| Crystal | Space group | Case | Theory | Remark | Result | observed |
|---|---|---|---|---|---|---|
| GaIn$_{3}$Se$_{3}$S | - | two-dimensional crystal, -0.75% biaxial strain in its plane | DFT-LDA | doubtful | VBM depth below vacuum 6.2 eV | - |
| spinel Hf$_{3}$N$_{4}$ | - | - | WC | - | m$_{h}$* (harmonic average over directions) 0.622 mₑ | - |
| MgZnSeTe | R3m | - | GGA-PBEsol | - | elastic stiffness constant C$_{13}$ 30.44 GPa; elastic stiffness constant C$_{33}$ 79.16 GPa; elastic stiffness constant C$_{44}$ 14.50 GPa; polycrystalline Poisson's ratio ν (Hill average) 0.333; speed of sound (longitudinal, polycrystalline) 4.018 km s⁻¹; transverse elastic wave velocity in the polycrystal 2.011 km s⁻¹ | - |
| ZnBaAsF | P4/nmm, #129 | -1.6% uniaxial strain along [100] | PET-OMAD-S+D3(BJ) (machine-learned potential) | - | elastic strain energy 1.511 meV/atom; longitudinal stress in uniaxial tension (+) or compression (−) -1.515 GPa | - |
| CsCl-type AuMg | - | - | BLYP | without LO-TO splitting | highest-frequency Γ mode without LO–TO splitting 183 cm⁻¹ | - |
| FeMnW$_{2}$ | P4/mmm, #123 | on the lattice of V2MnFe | WC | doubtful | mean magnitude of the group velocity on the Fermi surface 2.908 10⁵ m/s | - |
| ZrSn2GeSi2N8 | Pm | -4.5% uniaxial strain along [001] | GGA-PBEsol | - | calculated lowest direct bandgap 1.407 eV | - |
| SnNbSr$_{2}$O$_{6}$ | P4/mmm, #123 | - | MACE-MPA-0 (machine-learned potential) | - | incompressibility 132 GPa | - |
| HfTiSi2O8 | I-4m2 | - | GGA-PBE | - | formation enthalpy -3.0 eV atom⁻¹ | - |
| H$_{2}$ZrMoO$_{6}$ | R$\bar{3}$, #148 | - | GGA-PBE | - | density ρ 5.122 g/cm³; mean nearest-neighbor separation 1.572 Å; length of lattice vector a 4.693 Å; unit-cell parameter c 14.54 Å; ⟨d⟩ from the Zr site to its 6 NNs 2.119 Å | - |
| PNbS$_{4}$ | I$\bar{4}$, #82 | - | GGA-PBEsol | without LO-TO splitting | highest-frequency Γ mode without LO–TO splitting 435 cm⁻¹ | - |
| Cu2AlGaO4 | P-3m1 | -2% biaxial strain in the (0001) plane | TPSS | doubtful | m$_{h}$* (harmonic average over directions) 3.328 mₑ | - |
| K$_{2}$SeBr$_{6}$ | Fm$\bar{3}$m, #225 | -0.5% uniaxial strain along [110] | DFT-LDA | doubtful | m$_{h}$* (harmonic average over directions) 0.873 mₑ | - |
| ordered Cd$_{0.5}$Hg$_{0.5}$Te | P3m1, #156 | P3m1 order with 50% unlike pairs | GGA-PBE | - | energy difference ΔE with respect to the P3m1 arrangement having 38% dissimilar-atom pairs 0.597 meV/atom | - |
| ZrCaO$_{2}$Se | P4/mmm, #123 | - | GW (G0W0@LDA) | - | calculated lowest direct bandgap 3.680 eV | - |
| FeY$_{2}$CaO$_{6}$ | R$\bar{3}$, #148 | - | MACE-MPA-0 (machine-learned potential) | - | Hill-averaged shear modulus G$_{H}$ 34.42 GPa; Young's modulus (Voigt–Reuss–Hill average) 90.77 GPa; elastic stiffness constant C$_{11}$ 219.0 GPa; elastic stiffness constant C$_{12}$ 87.80 GPa; elastic stiffness constant C$_{13}$ 21.26 GPa; elastic stiffness constant C$_{33}$ 115.8 GPa | - |
| PtCo | Pm$\bar{3}$m, #221 | - | GGA-PBE | - | calculated energy band gap 0.0 eV | PtCo (phase not stated): band gap 0 eV (metallic, no gap) |
| ordered W$_{0.375}$Mo$_{0.625}$N | P$\bar{6}$m2, #187 | at 2 GPa | r²SCAN | - | volumetric strain -0.524 % | - |
| HgZn5Se2Te4 | P3m1 | - | DFT-LDA | - | calculated lowest direct bandgap 0.293 eV | - |
| Zn2STe | R3m | +1.6% biaxial strain in the (0001) plane | PBE+D3 | - | m$_{h}$* (harmonic average over directions) 0.190 mₑ; elastic strain energy 4.381 meV/atom; average of the two in-plane principal stresses (tension taken as positive) 1.783 GPa | - |
| ordered Ge$_{0.25}$Si$_{0.75}$ | P3m1, #156 | - | PET-MAD-S 1.6 (machine-learned potential) | - | Hill-averaged shear modulus G$_{H}$ 53.30 GPa; Young's modulus (Voigt–Reuss–Hill average) 131.9 GPa; elastic stiffness constant C$_{11}$ 160.7 GPa; elastic stiffness constant C$_{12}$ 53.54 GPa; elastic stiffness constant C$_{13}$ 34.39 GPa; elastic stiffness constant C$_{33}$ 189.1 GPa | - |
| Sc2TaNbAg4 | Pmm2 | - | DFT-LDA | - | DOS within ~0.2 eV of E$_{F}$ 1.107 states/eV per atom | - |
| TiSc$_{6}$Te$_{2}$ | P$\bar{6}$2m, #189 | on the lattice of Sc6NiTe2 | GGA-PBEsol | - | calculated energy band gap 0.0 eV | - |
| Fe$_{3}$TeO$_{6}$ | R3, #146 | - | GGA-PBE | - | net magnetic moment μ 0.4 μB per atom | - |
| In3V3As8 | Pm | - | DFT-LDA | doubtful: it includes the strain energy of another functional's geometry | formation enthalpy 0.1 eV atom⁻¹ | - |
| InGa3As2Sb2 | Cmm2 | -1% biaxial strain in the (001) plane | SevenNet-0 (machine-learned potential) | - | lowest Γ-point phonon frequency excluding acoustic modes (imaginary reported as negative) 57.44 cm⁻¹ | - |
| Hf3SiNb2N6 | P-3m1 | +1% uniaxial strain along [11-20] | GGA-PBEsol | - | calculated energy band gap 0.0 eV | - |
| Si5GeSb8 | Pm | - | MACE-MPA-0 (machine-learned potential) | - | atomic volume 32 Å3/atom | - |
| PbGe$_{7}$ | Pmm2, #25 | - | GFN1-xTB (tight binding) | - | atomic volume 26 Å3/atom | - |
| NdOCl | Cmme | - | WC | - | max. atomic spin moment m$_{s}$ 2.960 Bohr magnetons | - |
| CsCl-type RhMg | - | - | GGA-PBE | - | density ρ 6.955 g/cm³; mean nearest-neighbor separation 2.702 Å; length of lattice vector a 3.120 Å; ⟨d⟩ from the Mg site to its 8 NNs 2.702 Å | a = 3.099 Å (diffraction) |
| ordered In$_{1.5}$Ga$_{0.5}$S$_{3}$ | R3, #146 | +1.5% uniaxial strain along [11-20] | MS2 | - | calculated lowest direct bandgap 0.785 eV | - |